Relaxed structures from a DFT study of Ir on Cd's site in CdS (P63mc)

They can include metastable forms and reference structures, such as a clean host or a free molecule. Learned potentials proposed many of the starting structures, and made any amorphous part.

A periodic cell (Cd47IrS48, atomic moments summing to 2.3 μB), relaxed in r2SCAN+rVV10:
96
Lattice="0 0 13.4722 12.4308 7.1769 0 0 14.3539 0" pbc="T T T"
Cd 2.035 13.196 -0.001
S 0.004 2.394 2.374
S 4.142 2.393 2.527
S 2.072 5.977 2.534
S 6.218 5.981 2.534
S 10.362 5.986 2.522
S -0.001 9.57 2.535
S 4.144 9.57 2.534
S 8.293 9.568 2.534
S 2.068 13.162 2.535
S 6.215 13.156 2.535
S 10.36 13.151 2.523
S 8.289 16.746 2.527
Cd 2.051 1.215 3.33
Cd 10.39 8.387 3.33
Cd 12.429 11.935 3.328
Cd 4.147 4.783 3.365
Cd 2.071 8.372 3.366
Cd 6.219 8.375 3.367
Cd 4.139 11.964 3.367
Cd 8.29 11.961 3.364
Cd 10.36 15.54 3.358
Cd 6.213 15.552 3.36
Cd 8.296 19.141 3.36
Cd 12.426 19.141 3.365
S 2.067 1.203 5.87
S -0.001 4.778 5.869
S 4.143 4.783 5.907
S 8.294 4.788 5.902
S 2.072 8.37 5.908
S 6.218 8.378 5.909
S 10.369 8.378 5.87
S 4.137 11.964 5.909
S 8.289 11.962 5.906
S 10.359 15.542 5.9
S 6.211 15.553 5.902
S 12.429 19.142 5.907
Cd 0.003 2.394 6.717
Cd 4.134 2.389 6.739
Cd 2.063 5.974 6.734
Cd 6.218 5.981 6.732
Cd 10.362 5.994 6.737
Cd 4.143 9.571 6.741
Cd 8.3 9.566 6.734
Cd 10.368 13.149 6.737
Cd 2.067 13.172 6.736
Cd 6.214 13.159 6.733
Cd 8.289 16.746 6.729
Cd 12.428 16.746 6.733
S 0.005 2.395 9.249
S 4.132 2.385 9.284
S 2.058 5.975 9.278
S 6.215 5.983 9.272
S 10.36 6.001 9.281
S 0.001 9.571 9.273
S 4.144 9.571 9.282
S 8.304 9.558 9.277
S 10.375 13.147 9.282
S 2.072 13.178 9.279
S 6.215 13.155 9.273
S 8.29 16.746 9.27
Cd 2.052 1.211 10.138
Cd 0.005 4.761 10.137
Cd 4.141 4.786 10.099
Cd 8.292 4.788 10.098
Cd 2.071 8.369 10.108
Cd 6.222 8.377 10.106
Cd 10.388 8.392 10.133
Cd 0.001 11.967 10.097
Cd 4.137 11.967 10.107
Cd 8.289 11.956 10.095
Cd 6.215 15.55 10.101
Cd 10.361 15.545 10.1
S 4.133 4.781 12.635
S 8.3 4.796 12.641
S 2.058 8.337 12.648
S 6.233 8.38 12.647
S 4.109 11.978 12.648
S 8.274 11.952 12.633
S 10.357 15.514 12.64
S 6.18 15.551 12.642
S 12.422 19.132 12.634
S 1.928 1.266 12.687
S 10.491 8.451 12.684
S 12.419 11.798 12.687
Cd 4.088 2.385 13.458
Cd 2.034 5.931 13.47
Cd 6.208 5.977 13.466
Cd 10.371 6.02 13.454
Cd 4.133 9.567 13.463
Cd 8.329 9.559 13.47
Ir 12.425 9.563 13.47
Cd 10.371 13.107 13.455
Cd 6.204 13.151 13.467
Cd 8.28 16.738 13.457
Cd 12.422 16.737 13.467

A periodic cell (Cd47IrS48, charge +2, atomic moments summing to 0.8 μB), relaxed in r2SCAN+rVV10:
96
Lattice="0 0 13.4722 12.4308 7.1769 0 0 14.3539 0" pbc="T T T"
Cd 6.201 5.965 0.008
Cd 8.339 9.587 0.023
Cd 2.041 13.02 0.041
Cd 6.203 13.143 0.014
Cd 12.422 16.701 0.019
Cd 10.405 20.274 0.008
Cd 2.12 5.986 0.062
Cd 10.243 13.202 0.054
S 0.006 2.488 2.204
S 4.127 2.406 2.517
S 6.214 5.983 2.539
S 0 9.56 2.547
S 4.154 9.57 2.532
S 8.306 9.586 2.536
S 2.053 13.155 2.547
S 6.207 13.163 2.543
S 8.274 16.762 2.524
S 10.382 20.344 2.524
S 2.095 5.989 2.567
S 10.316 13.181 2.561
Cd 10.358 8.37 3.322
Cd 12.414 12.053 3.338
Cd 2.085 15.546 3.315
Cd 4.166 4.786 3.408
Cd 8.289 4.795 3.373
Cd 2.084 8.398 3.398
Cd 6.219 8.371 3.381
Cd 4.149 11.954 3.385
Cd 8.258 11.972 3.415
Cd 6.213 15.557 3.374
Cd 10.34 15.585 3.394
Cd 12.422 19.115 3.401
S 2.046 1.209 5.84
S 10.393 8.389 5.846
S 4.135 4.778 5.938
S 8.297 4.794 5.907
S 2.078 8.361 5.927
S 6.231 8.377 5.915
S 4.137 11.957 5.915
S 8.292 11.957 5.943
S 12.428 11.952 5.857
S 10.352 15.541 5.924
S 6.201 15.557 5.907
S 12.425 19.136 5.927
Cd 0.007 2.408 6.719
Cd 4.125 2.381 6.738
Cd 2.058 5.97 6.749
Cd 6.218 5.98 6.734
Cd 10.361 5.998 6.73
Cd 0 9.558 6.734
Cd 4.151 9.563 6.747
Cd 8.309 9.558 6.737
Cd 2.069 13.168 6.711
Cd 6.209 13.162 6.731
Cd 10.371 13.151 6.75
Cd 8.279 16.752 6.732
S 0.025 2.413 9.262
S 2.042 5.954 9.307
S 6.212 5.972 9.273
S 10.365 5.996 9.285
S 0.006 9.547 9.27
S 4.156 9.549 9.29
S 8.327 9.544 9.297
S 2.077 13.148 9.265
S 10.387 13.134 9.306
S 6.215 13.152 9.271
S 4.118 16.723 9.297
S 8.283 16.743 9.276
Cd 4.146 4.781 10.08
Cd 2.077 8.363 10.099
Cd 6.23 8.359 10.103
Cd 10.412 8.38 10.062
Cd 0.003 11.935 10.056
Cd 4.152 11.943 10.088
Cd 8.281 11.958 10.068
Cd 2.053 15.52 10.059
Cd 6.218 15.541 10.092
Cd 10.355 15.548 10.083
Cd 8.286 19.134 10.085
Cd 12.429 11.942 10.157
S 4.116 4.756 12.626
S 8.305 4.821 12.632
S 2.068 8.337 12.645
S 6.293 8.366 12.648
S 8.278 11.942 12.615
S 4.134 11.95 12.634
S 6.155 15.539 12.64
S 10.337 15.54 12.63
S 12.426 19.081 12.6
S 1.822 1.175 12.712
S 10.661 8.462 12.72
S 12.374 11.801 12.825
Ir 0.058 2.427 13.414
Cd 4.096 2.384 13.47
Cd 4.172 9.537 13.47
Cd 8.252 16.76 13.461

A periodic cell (Cd23IrS24, charge +3), relaxed in HSE06 with forces of up to 0.13 eV/Å left:
48
Lattice="8.2872 0 -6.7361 -4.1436 7.1769 -6.7361 4.1436 7.1769 6.7361" pbc="T T T"
Cd 2.003 8.315 -10.113
S 4.115 4.776 -7.58
S 2.064 8.387 -7.608
S 6.205 8.368 -7.617
Ir 8.269 2.389 -6.753
Cd 4.071 2.457 -6.663
Cd 2.055 5.995 -6.718
Cd 6.099 6.014 -6.733
Cd 8.285 9.545 -6.719
Cd 4.143 9.577 -6.713
Cd 6.231 13.057 -6.723
S 8.287 2.384 -4.54
S 4.136 2.405 -4.15
S 2.057 5.989 -4.179
S 6.211 5.983 -4.239
S 0.015 9.579 -4.223
S 4.153 9.578 -4.198
S 8.297 9.552 -4.18
S 6.225 13.157 -4.228
S -2.072 5.965 -4.144
Cd 0.022 4.742 -3.474
Cd 4.142 4.823 -3.384
Cd 8.271 4.886 -3.386
Cd -1.972 8.344 -3.387
Cd 2.093 8.382 -3.369
Cd 6.213 8.376 -3.374
Cd 0.044 11.949 -3.362
Cd 8.263 11.938 -3.372
Cd 4.153 11.961 -3.367
S 4.15 4.793 -0.854
S 8.291 4.789 -0.879
S 2.045 8.326 -0.833
S 6.265 8.355 -0.837
S 0.001 11.944 -0.837
S 4.12 12.006 -0.83
S 1.794 1.346 -0.714
S 0.01 4.47 -0.735
S 10.598 8.528 -0.733
Cd 4.149 9.565 -0.102
Cd 4.219 2.467 0.019
Cd 6.221 5.979 0.023
Cd 2.176 6 0.068
Cd 2.037 13.049 0.08
S 4.146 9.565 2.463
S 2.096 5.973 2.579
S 6.23 5.994 2.561
Cd 2.099 8.396 3.256
Cd 6.178 8.382 3.269

A periodic cell (Cd23IrS24, charge +2, net moment 1 μB), relaxed in HSE06:
48
Lattice="8.2872 0 -6.7361 -4.1436 7.1769 -6.7361 4.1436 7.1769 6.7361" pbc="T T T"
S 4.108 4.77 -7.572
S 2.051 8.384 -7.619
S 6.176 8.39 -7.64
Cd 6.254 13.099 -6.755
Cd 4.171 2.42 -6.691
Cd 2.047 5.989 -6.717
Cd 6.08 6.045 -6.715
Cd 8.274 9.517 -6.724
Cd 4.12 9.594 -6.722
S 8.281 2.479 -4.542
S 4.142 2.397 -4.164
S 2.035 5.986 -4.172
S 6.177 6.013 -4.209
S 0.003 9.564 -4.242
S 4.149 9.583 -4.2
S 8.315 9.55 -4.177
S 6.238 13.172 -4.239
S -2.064 5.966 -4.146
Cd 6.204 1.181 -3.409
Cd 4.12 4.811 -3.375
Cd 8.261 4.881 -3.413
Cd -2.041 8.374 -3.43
Cd 2.084 8.383 -3.366
Cd 6.218 8.4 -3.356
Cd 0.036 11.936 -3.374
Cd 8.272 11.947 -3.371
Cd 4.164 11.979 -3.385
Cd 0.007 4.758 -3.342
S 8.3 4.804 -0.888
S 1.825 1.169 -0.758
S 4.114 4.764 -0.838
S 2.064 8.326 -0.825
S 6.289 8.361 -0.819
S 0.001 11.905 -0.843
S 4.138 11.971 -0.848
S -0.074 4.609 -0.653
S 10.658 8.493 -0.738
Ir 0.062 2.425 -0.058
Cd 4.171 9.554 -0.066
Cd 4.125 2.39 -0.022
Cd 6.202 5.96 -0.01
Cd 2.118 5.981 0.072
Cd 2.052 13.011 0.068
S 6.225 5.977 2.531
S 4.174 9.594 2.496
S 2.101 5.998 2.592
Cd 2.134 8.412 3.309
Cd 6.196 8.355 3.303

A periodic cell (Cd23IrS24, charge +1, net moment 2 μB), relaxed in HSE06 with forces of up to 0.10 eV/Å left:
48
Lattice="8.2872 0 -6.7361 -4.1436 7.1769 -6.7361 4.1436 7.1769 6.7361" pbc="T T T"
S 4.079 4.776 -7.571
S 2.052 8.394 -7.62
S 6.183 8.364 -7.595
Cd 4.184 2.398 -6.727
Ir 8.27 2.373 -6.723
Cd 2.027 6.002 -6.715
Cd 6.112 5.992 -6.724
Cd 8.273 9.536 -6.748
Cd 4.125 9.596 -6.73
S 8.424 2.474 -4.402
S 6.246 13.219 -4.26
S 4.159 2.371 -4.181
S 2.029 5.975 -4.167
S 6.192 5.985 -4.198
S 0.045 9.568 -4.222
S 4.16 9.594 -4.199
S 8.294 9.581 -4.208
S -2.053 5.964 -4.149
Cd 6.3 1.249 -3.427
Cd 4.122 4.781 -3.382
Cd 8.284 4.841 -3.375
Cd -2.005 8.372 -3.387
Cd 2.11 8.374 -3.353
Cd 6.226 8.382 -3.376
Cd 0.035 11.954 -3.382
Cd 4.181 12.005 -3.401
Cd 8.268 11.974 -3.374
Cd 2.063 1.192 -3.321
Cd -0.008 4.736 -3.305
S 10.558 8.518 -0.894
S 4.126 11.965 -0.858
S 4.095 4.749 -0.839
S 8.3 4.823 -0.844
S 2.059 8.301 -0.813
S 6.273 8.354 -0.839
S -0.007 11.93 -0.847
S 1.851 1.182 -0.707
S -0.128 4.573 -0.696
Cd 10.398 6.032 -0.062
Cd 4.166 9.546 -0.064
Cd 4.091 2.358 -0.013
Cd 2.018 5.905 0.024
Cd 6.176 5.959 -0.007
Cd 2.054 13.067 0.057
S 6.231 6.003 2.536
S 4.198 9.582 2.484
S 2.094 5.988 2.553
Cd 2.112 8.412 3.253

A periodic cell (Cd23IrS24, net moment 3 μB), relaxed in HSE06 with forces of up to 0.11 eV/Å left:
48
Lattice="8.2872 0 -6.7361 -4.1436 7.1769 -6.7361 4.1436 7.1769 6.7361" pbc="T T T"
S 4.124 4.773 -7.574
S 6.205 8.348 -7.588
S 2.053 8.378 -7.586
Cd 6.226 5.936 -6.767
Cd 4.173 2.378 -6.731
Ir 8.276 2.384 -6.735
Cd -2.101 6.014 -6.731
Cd 2.055 5.979 -6.741
Cd 4.139 9.562 -6.734
Cd 8.278 9.553 -6.743
S 8.294 2.394 -4.35
S 4.146 2.388 -4.187
S -2.054 5.985 -4.186
S 2.067 5.983 -4.198
S 6.223 5.98 -4.223
S 0.007 9.576 -4.216
S 4.156 9.577 -4.196
S 8.309 9.565 -4.199
S 6.226 13.167 -4.221
Cd 6.25 1.211 -3.393
Cd 4.151 4.792 -3.381
Cd 8.291 4.763 -3.398
Cd -2.082 8.394 -3.395
Cd 2.078 8.38 -3.373
Cd 6.233 8.368 -3.378
Cd 4.155 11.979 -3.377
Cd 8.292 11.965 -3.38
Cd 2.064 1.213 -3.337
Cd 0.009 4.769 -3.344
S 8.291 4.782 -0.854
S 1.932 1.268 -0.78
S -0.002 4.625 -0.788
S 4.135 4.783 -0.839
S 2.058 8.337 -0.835
S 6.235 8.37 -0.838
S 10.477 8.444 -0.787
S -0.004 11.952 -0.835
S 4.112 11.978 -0.837
Cd 4.103 2.383 -0.022
Cd 2.042 5.94 0.007
Cd 6.21 5.973 -0.004
Cd 10.362 6.006 -0.029
Cd 4.138 9.564 -0.036
S 6.222 6.002 2.54
S 4.157 9.576 2.5
S 2.075 5.997 2.551
Cd 4.153 4.788 3.359
Cd 2.106 8.393 3.39

A periodic cell (Cd23IrS24, charge -1, net moment 2 μB), relaxed in HSE06:
48
Lattice="8.2872 0 -6.7361 -4.1436 7.1769 -6.7361 4.1436 7.1769 6.7361" pbc="T T T"
Cd 4.171 4.827 -10.113
S 4.116 4.782 -7.571
S 2.016 8.383 -7.609
S 6.216 8.303 -7.528
Cd -2.104 6.075 -6.753
Cd 4.114 9.547 -6.772
Cd 6.279 5.864 -6.749
Cd 2.04 5.988 -6.743
Ir 8.007 2.215 -6.429
S 4.154 2.367 -4.21
S 8.465 2.497 -4.154
S -2.014 5.98 -4.19
S 2.056 5.961 -4.19
S 6.235 5.985 -4.194
S 0.055 9.576 -4.223
S 4.161 9.599 -4.216
S 8.302 9.612 -4.24
S 6.26 13.218 -4.234
Cd 6.347 1.297 -3.464
Cd 4.157 4.767 -3.396
Cd 2.108 8.365 -3.381
Cd 6.246 8.39 -3.413
Cd 4.178 12.021 -3.422
Cd 8.333 4.86 -3.311
Cd -1.988 8.365 -3.333
Cd 2.051 1.234 -3.237
Cd 0.002 4.721 -3.249
S 10.432 8.419 -0.963
S 4.127 4.764 -0.85
S 6.231 8.379 -0.875
S 0.005 11.952 -0.864
S 4.099 11.993 -0.875
S 8.293 4.808 -0.776
S 2.055 8.295 -0.841
S 1.778 1.314 -0.712
S -0.053 4.446 -0.725
Cd 1.949 5.836 -0.053
Cd 10.401 6.067 -0.053
Cd 4.135 9.571 -0.082
Cd 4.003 2.338 -0.046
Cd 6.176 5.994 -0.005
Cd 8.358 9.535 -0.035
Cd -0.001 9.561 -0.041
S 4.197 9.589 2.442
S 2.096 6.006 2.49
S 6.226 6.036 2.538
Cd 4.16 4.798 3.33
Cd 2.124 8.415 3.259

A periodic cell (Cd23IrS24, charge -3), relaxed in HSE06 with forces of up to 0.14 eV/Å left:
48
Lattice="8.2872 0 -6.7361 -4.1436 7.1769 -6.7361 4.1436 7.1769 6.7361" pbc="T T T"
Cd 4.174 4.754 -10.013
S 1.998 8.427 -7.768
S 4.11 4.821 -7.482
S 6.196 8.284 -7.525
Cd 4.062 9.605 -6.886
Cd 2.023 6.098 -6.82
Cd 6.31 5.841 -6.705
Cd -2.101 6.066 -6.734
Cd 4.242 2.411 -6.623
Cd 6.873 13.679 -6.4
Ir 7.669 1.896 -6.231
S 0.088 9.537 -4.265
S 4.145 9.506 -4.272
S 8.286 9.58 -4.271
S 8.623 2.511 -4.195
S -2.026 5.905 -4.163
S 2.046 5.947 -4.231
S 3.966 2.367 -4.096
S 6.258 5.955 -4.147
Cd 6.322 1.301 -3.965
S 6.192 13.024 -4.006
Cd 4.147 4.766 -3.377
Cd 2.102 8.323 -3.386
Cd 6.244 8.373 -3.395
Cd 4.075 11.887 -3.389
Cd -1.966 8.31 -3.348
Cd 0.019 4.701 -3.224
Cd 8.381 4.8 -3.247
Cd 1.985 1.148 -3.091
S 10.24 8.495 -1.085
S 6.248 8.382 -0.858
S 0.032 11.93 -0.892
S 4.156 4.769 -0.828
S 2.059 8.306 -0.843
S 4.089 11.97 -0.83
S -0.03 4.485 -0.729
S 8.446 4.865 -0.73
S 1.65 1.302 -0.607
Cd 3.965 2.274 -0.144
Cd 1.966 5.828 -0.061
Cd 6.295 5.953 -0.051
Cd 4.154 9.542 -0.074
Cd -0.04 9.56 -0.067
S 4.225 9.581 2.438
S 2.108 6.013 2.465
S 6.203 5.994 2.521
Cd 2.145 8.423 3.206
Cd 4.135 4.755 3.298

A periodic cell (Cd23IrS24, charge -2, net moment 1 μB), relaxed in HSE06 with forces of up to 0.21 eV/Å left:
48
Lattice="8.2872 0 -6.7361 -4.1436 7.1769 -6.7361 4.1436 7.1769 6.7361" pbc="T T T"
Cd 4.173 4.822 -10.09
S 2.031 8.391 -7.821
S 4.111 4.803 -7.549
S 6.235 8.286 -7.539
Cd 4.079 9.515 -6.869
Cd 2.031 6.068 -6.808
Cd 4.251 2.411 -6.661
Cd 6.298 5.844 -6.739
Cd -2.118 6.082 -6.74
Ir 7.729 2.097 -6.208
S 0.13 9.565 -4.278
S 4.166 9.576 -4.279
S -1.997 5.949 -4.176
S 2.046 5.973 -4.232
S 6.224 6.011 -4.179
S 8.308 9.608 -4.243
S 6.223 13.123 -4.184
S 4.02 2.403 -4.133
S 8.681 2.615 -4.146
Cd 6.39 1.371 -3.955
Cd 4.138 4.799 -3.374
Cd -1.918 8.347 -3.364
Cd 2.142 8.351 -3.382
Cd 6.244 8.417 -3.393
Cd 4.134 11.974 -3.409
Cd 8.348 4.908 -3.309
Cd 1.993 1.216 -3.161
Cd 0.029 4.733 -3.182
S 6.246 8.415 -0.852
S 10.343 8.359 -0.929
S 0.015 11.93 -0.873
S 4.09 11.987 -0.856
S 4.128 4.777 -0.825
S 8.289 4.81 -0.769
S 2.078 8.282 -0.842
S 1.785 1.318 -0.661
S -0.058 4.392 -0.674
Cd 4.062 2.299 -0.127
Cd 4.143 9.57 -0.055
Cd 1.926 5.804 -0.028
Cd 6.187 6.02 -0.007
Cd 10.424 6.035 0.016
Cd 0.013 9.539 -0.046
S 6.21 6.037 2.541
S 2.129 6.069 2.5
S 4.193 9.614 2.465
Cd 4.147 4.77 3.307
Cd 2.138 8.457 3.318

A periodic cell (Cd23IrS24, charge +3), relaxed in DD-RSH-CAM:
48
Lattice="8.2872 0 -6.7361 -4.1436 7.1769 -6.7361 4.1436 7.1769 6.7361" pbc="T T T"
Cd 1.995 8.308 -10.117
S 4.11 4.78 -7.578
S 2.068 8.388 -7.612
S 6.2 8.37 -7.621
Ir 8.273 2.389 -6.753
Cd 4.064 2.466 -6.656
Cd 2.052 5.999 -6.718
Cd 6.092 6.02 -6.733
Cd 8.28 9.54 -6.719
Cd 4.143 9.577 -6.712
Cd 6.231 13.046 -6.722
S 8.286 2.386 -4.541
S 2.059 5.993 -4.179
S 6.205 5.987 -4.239
S 0.019 9.582 -4.225
S 4.151 9.576 -4.195
S 8.293 9.551 -4.18
S 6.225 13.151 -4.227
S 4.133 2.409 -4.145
S -2.076 5.961 -4.138
Cd 0.023 4.742 -3.485
Cd 4.139 4.826 -3.38
Cd 8.269 4.895 -3.39
Cd -1.965 8.342 -3.391
Cd 2.091 8.383 -3.367
Cd 6.211 8.376 -3.371
Cd 0.047 11.95 -3.36
Cd 8.26 11.934 -3.369
Cd 4.153 11.959 -3.365
S 4.154 4.797 -0.851
S 8.291 4.786 -0.883
S 2.043 8.326 -0.832
S 6.268 8.355 -0.835
S 0.002 11.937 -0.834
S 4.119 12.007 -0.829
S 1.793 1.344 -0.716
S 0.011 4.47 -0.733
S 10.604 8.531 -0.732
Cd 4.149 9.565 -0.11
Cd 4.228 2.47 0.018
Cd 6.227 5.979 0.023
Cd 2.186 6.003 0.076
Cd 2.035 13.039 0.088
S 4.147 9.566 2.455
S 2.1 5.974 2.586
S 6.233 5.99 2.56
Cd 2.101 8.399 3.247
Cd 6.176 8.38 3.257

A periodic cell (Cd23IrS24, charge +2, net moment 1 μB), relaxed in DD-RSH-CAM:
48
Lattice="8.2872 0 -6.7361 -4.1436 7.1769 -6.7361 4.1436 7.1769 6.7361" pbc="T T T"
S 4.106 4.769 -7.573
S 2.051 8.386 -7.621
S 6.174 8.392 -7.644
Cd 6.256 13.103 -6.755
Cd 4.174 2.422 -6.689
Cd 2.047 5.991 -6.717
Cd 6.073 6.048 -6.715
Cd 8.273 9.517 -6.724
Cd 4.12 9.594 -6.722
S 8.278 2.473 -4.56
S 4.14 2.396 -4.161
S 2.033 5.986 -4.171
S 6.177 6.012 -4.209
S 8.317 9.548 -4.176
S 0.003 9.563 -4.243
S 4.149 9.583 -4.199
S 6.238 13.172 -4.24
S -2.064 5.966 -4.142
Cd 6.204 1.18 -3.413
Cd 4.119 4.811 -3.375
Cd 8.261 4.877 -3.42
Cd -2.044 8.376 -3.436
Cd 2.083 8.383 -3.365
Cd 6.219 8.4 -3.355
Cd 0.037 11.936 -3.375
Cd 8.271 11.946 -3.372
Cd 4.164 11.979 -3.385
Cd 0.007 4.757 -3.34
S 8.303 4.804 -0.893
S 1.823 1.158 -0.752
S 4.114 4.763 -0.838
S 2.063 8.323 -0.822
S 6.293 8.362 -0.817
S 0 11.904 -0.843
S 4.138 11.973 -0.847
S 10.672 8.505 -0.727
S -0.086 4.612 -0.648
Ir 0.073 2.432 -0.065
Cd 4.171 9.555 -0.068
Cd 4.122 2.388 -0.024
Cd 6.204 5.958 -0.011
Cd 2.115 5.976 0.073
Cd 2.051 13.005 0.073
S 6.225 5.979 2.531
S 4.175 9.595 2.494
S 2.1 6 2.595
Cd 2.138 8.414 3.316
Cd 6.194 8.355 3.307

A periodic cell (Cd23IrS24, charge +1, net moment 2 μB), relaxed in DD-RSH-CAM:
48
Lattice="8.2872 0 -6.7361 -4.1436 7.1769 -6.7361 4.1436 7.1769 6.7361" pbc="T T T"
S 4.079 4.776 -7.571
S 2.052 8.394 -7.62
S 6.183 8.364 -7.595
Cd 4.184 2.398 -6.727
Ir 8.27 2.373 -6.723
Cd 2.027 6.002 -6.715
Cd 6.112 5.992 -6.724
Cd 8.273 9.536 -6.748
Cd 4.125 9.596 -6.73
S 8.424 2.474 -4.402
S 6.246 13.219 -4.26
S 4.159 2.371 -4.181
S 2.029 5.975 -4.167
S 6.192 5.985 -4.198
S 0.045 9.568 -4.222
S 4.16 9.594 -4.199
S 8.294 9.581 -4.208
S -2.053 5.964 -4.149
Cd 6.3 1.249 -3.427
Cd 4.122 4.781 -3.382
Cd 8.284 4.841 -3.375
Cd -2.005 8.372 -3.387
Cd 2.11 8.374 -3.353
Cd 6.226 8.382 -3.376
Cd 0.035 11.954 -3.382
Cd 4.181 12.005 -3.401
Cd 8.268 11.974 -3.374
Cd 2.063 1.192 -3.321
Cd -0.008 4.736 -3.305
S 10.558 8.518 -0.894
S 4.126 11.965 -0.858
S 4.095 4.749 -0.839
S 8.3 4.823 -0.844
S 2.059 8.301 -0.813
S 6.273 8.354 -0.839
S -0.007 11.93 -0.847
S 1.851 1.182 -0.707
S -0.128 4.573 -0.696
Cd 10.398 6.032 -0.062
Cd 4.166 9.546 -0.064
Cd 4.091 2.358 -0.013
Cd 2.018 5.905 0.024
Cd 6.176 5.959 -0.007
Cd 2.054 13.067 0.057
S 6.231 6.003 2.536
S 4.198 9.582 2.484
S 2.094 5.988 2.553
Cd 2.112 8.412 3.253

A periodic cell (Cd23IrS24, net moment 3 μB), relaxed in DD-RSH-CAM:
48
Lattice="8.2872 0 -6.7361 -4.1436 7.1769 -6.7361 4.1436 7.1769 6.7361" pbc="T T T"
S 4.126 4.776 -7.574
S 2.055 8.378 -7.585
S 6.205 8.353 -7.587
Cd 6.221 5.944 -6.762
Cd 4.167 2.384 -6.73
Ir 8.279 2.385 -6.738
Cd -2.099 6.004 -6.729
Cd 2.057 5.979 -6.742
Cd 4.138 9.563 -6.735
Cd 8.28 9.553 -6.743
S 8.294 2.397 -4.322
S 4.143 2.39 -4.187
S -2.056 5.981 -4.186
S 2.068 5.982 -4.2
S 6.221 5.982 -4.219
S 0.007 9.576 -4.213
S 4.153 9.575 -4.197
S 8.306 9.566 -4.201
S 6.223 13.164 -4.217
Cd 6.242 1.207 -3.394
Cd 4.15 4.792 -3.38
Cd 8.29 4.77 -3.395
Cd -2.079 8.39 -3.396
Cd 2.075 8.376 -3.375
Cd 6.232 8.37 -3.379
Cd 4.153 11.976 -3.377
Cd 8.291 11.963 -3.38
Cd 2.061 1.211 -3.346
Cd 0.01 4.768 -3.35
S 1.959 1.25 -0.792
S -0.003 4.656 -0.796
S 4.139 4.785 -0.838
S 8.293 4.783 -0.849
S 2.06 8.341 -0.836
S 6.233 8.371 -0.839
S 10.454 8.432 -0.796
S -0.004 11.948 -0.835
S 4.116 11.975 -0.837
Cd 4.109 2.388 -0.02
Cd 2.049 5.945 0.007
Cd 6.213 5.976 -0.005
Cd 10.366 6.001 -0.025
Cd 4.139 9.563 -0.033
S 2.076 5.994 2.549
S 6.222 5.998 2.537
S 4.153 9.575 2.504
Cd 4.154 4.788 3.36
Cd 2.102 8.391 3.384

A periodic cell (Cd23IrS24, charge -1, net moment 2 μB), relaxed in DD-RSH-CAM with forces of up to 0.11 eV/Å left:
48
Lattice="8.2872 0 -6.7361 -4.1436 7.1769 -6.7361 4.1436 7.1769 6.7361" pbc="T T T"
Cd 4.171 4.827 -10.112
S 4.115 4.781 -7.569
S 2.014 8.382 -7.6
S 6.216 8.303 -7.527
Cd 6.279 5.865 -6.75
Cd -2.102 6.073 -6.755
Cd 4.115 9.546 -6.772
Cd 2.039 5.986 -6.742
Ir 8.009 2.216 -6.427
S 4.156 2.365 -4.211
S -2.015 5.979 -4.191
S 2.056 5.962 -4.189
S 6.234 5.985 -4.194
S 0.057 9.576 -4.221
S 4.162 9.6 -4.216
S 8.302 9.613 -4.24
S 6.262 13.221 -4.236
S 8.46 2.494 -4.135
Cd 6.344 1.295 -3.45
Cd 4.156 4.766 -3.396
Cd 2.11 8.365 -3.38
Cd 6.245 8.391 -3.415
Cd 4.18 12.022 -3.424
Cd 0.002 4.72 -3.254
Cd 8.332 4.861 -3.309
Cd -1.987 8.364 -3.332
Cd 2.052 1.233 -3.243
S 10.42 8.413 -0.965
S 4.129 4.765 -0.85
S 6.228 8.379 -0.877
S 0.005 11.951 -0.863
S 4.099 11.992 -0.878
S 8.29 4.806 -0.774
S 2.055 8.294 -0.84
S 1.794 1.309 -0.721
S -0.049 4.462 -0.735
Cd 1.953 5.837 -0.053
Cd 10.397 6.064 -0.056
Cd 4.134 9.572 -0.085
Cd 4.004 2.341 -0.044
Cd 6.176 5.995 -0.005
Cd 8.352 9.533 -0.038
Cd 0 9.561 -0.041
S 4.199 9.589 2.437
S 2.096 6.007 2.49
S 6.226 6.036 2.538
Cd 4.16 4.798 3.33
Cd 2.125 8.417 3.258

A periodic cell (Cd23IrS24, charge -2, net moment 1 μB), relaxed in DD-RSH-CAM with forces of up to 0.17 eV/Å left:
48
Lattice="8.2872 0 -6.7361 -4.1436 7.1769 -6.7361 4.1436 7.1769 6.7361" pbc="T T T"
Cd 4.175 4.816 -10.083
S 2.026 8.393 -7.807
S 4.111 4.799 -7.541
S 6.232 8.285 -7.544
Cd 4.083 9.522 -6.872
Cd 2.029 6.06 -6.81
Cd 4.244 2.403 -6.66
Cd 6.303 5.846 -6.746
Cd -2.125 6.076 -6.74
Ir 7.707 2.069 -6.185
S 0.127 9.565 -4.278
S 4.165 9.575 -4.282
S -2 5.946 -4.178
S 2.054 5.972 -4.237
S 6.224 6.011 -4.183
S 8.311 9.608 -4.248
S 6.222 13.109 -4.173
S 4.031 2.393 -4.126
S 8.661 2.608 -4.133
Cd 6.391 1.342 -3.896
Cd 4.14 4.794 -3.377
Cd -1.923 8.346 -3.371
Cd 2.142 8.349 -3.385
Cd 6.246 8.418 -3.401
Cd 4.127 11.971 -3.41
Cd 8.349 4.914 -3.313
Cd 1.991 1.218 -3.16
Cd 0.035 4.745 -3.191
S 6.251 8.416 -0.858
S 10.338 8.362 -0.943
S 0.01 11.929 -0.876
S 4.086 11.988 -0.858
S 4.133 4.778 -0.825
S 8.298 4.817 -0.768
S 2.08 8.288 -0.844
S 1.781 1.312 -0.658
S -0.043 4.416 -0.693
Cd 4.051 2.306 -0.122
Cd 0.01 9.538 -0.051
Cd 4.148 9.573 -0.062
Cd 1.932 5.814 -0.033
Cd 6.193 6.021 -0.008
Cd 10.432 6.049 0.025
S 6.205 6.041 2.541
S 2.128 6.075 2.496
S 4.206 9.623 2.457
Cd 4.142 4.772 3.305
Cd 2.149 8.467 3.304
